Computed values

orthorhombic BiCa2NbO6 (Amm2), constrained to the Pb2BiNbO6 lattice by r²SCAN+rVV10 => calculated electronic band gap 1.79 eV
Y2Sc3AlN6 (C2/m), at 15 GPa by HSE06+D3(BJ) => calculated electronic band gap 1.06 eV
cubic CdTe, +2.4% uniaxial deformation along [110], cell otherwise fixed by PBE0 => calculated electronic band gap 1.84 eV [experiment: unstrained CdTe (F-43m): band gap 1.44 eV]
monoclinic AgLiSe (P21), under biaxial strain of +1.5% in the (001) plane by GGA-PBEsol => calculated electronic band gap 0.00 eV
monoclinic GeO4Si (P21), applied [001]–[010] shear of +2.25% by DFT-LDA => calculated electronic band gap 3.86 eV
trigonal NbTa2 (P-3m1), constrained to the NbMo2 lattice by r²SCAN => calculated electronic band gap 0.00 eV
trigonal CdH2O2 (P3m1) by GW (G0W0@PBE) => calculated electronic band gap 2.76 eV [experiment: CdH2O2 (P-3m1): band gap 4.45 eV (nanostructure, 40 nm, optical absorption)]
MoO6W, sheet by GGA-PBEsol => calculated electronic band gap 0.00 eV
KTaO3 (Pm-3m) by revPBE => calculated electronic band gap 2.26 eV [experiment: band gap 3.5 eV (powder, diffuse reflectance)]
CaSn2ZnO4 (P4mm), at 2 GPa by HSE => calculated electronic band gap 1.92 eV
beta-TaNO (P21/c), -3% biaxial strain in the (001) plane by GGA-PBEsol => calculated electronic band gap 1.56 eV [experiment: unstrained TaNO (P21/c): band gap 2.5 eV (approximate value)]
rhombohedral As8Ge3Sn3 (R-3m) by HSE => calculated electronic band gap 0.00 eV
LaBiFe2O6 (R3), -0.8% biaxial strain in the (0001) plane by HSE => calculated electronic band gap 2.39 eV [experiment: unstrained LaBiFe2O6 (orthorhombic perovskite, Pnma): band gap 2.17 eV (ceramic, UV-Vis-NIR diffuse reflectance)]
monoclinic As2Cl2GaTa (Pm), at 1 gigapascals by DFT-LDA => calculated electronic band gap 0.18 eV
defect chalcopyrite Ga2MnS4, alternating spin-up and spin-down (101) planes by GGA-PBEsol => calculated electronic band gap 1.44 eV [experiment: Ga2MnS4 (I-4): band gap 3.47 eV (single crystal, in the basal plane, spectroscopic ellipsometry)]
triclinic Al2As4Ga3InP2 (P1), P1 site ordering, fraction of unlike pairs = 43% by HSE => calculated electronic band gap 1.87 eV
orthorhombic Ge2NbSc (Pmn21), under biaxial strain of +1.5% in the (100) plane by GGA-PBE => calculated electronic band gap 0.00 eV
NiO, sheet, -0.8% in-plane uniaxial strain perpendicular to the shortest lattice vector by GGA-PBE => calculated electronic band gap 0.00 eV
rhombohedral Bi2GaO6Sc (R3) by GGA-PBEsol => calculated electronic band gap 3.00 eV
cubic AgLiS (F-43m) by HSE => calculated electronic band gap 1.64 eV
rhombohedral NPZr2 (R-3m) by rev-vdW-DF2 => calculated electronic band gap 0.00 eV
tetragonal O2Sn (P42/nmc) by AM05 => calculated electronic band gap 0.54 eV [experiment: O2Sn (rutile, P42/mnm): band gap 3.8 eV (powder, UV-vis-NIR diffuse reflectance)]
rutile O2Ti by HSEsol => calculated electronic band gap 3.28 eV [experiment: band gap 3.05 eV (rutile, approximate)]
alpha-La2S3, under biaxial strain of +1.5% in the (001) plane by HSE03 => calculated electronic band gap 1.43 eV [experiment: unstrained La2S3 (phase not stated): band gap 3.0 eV]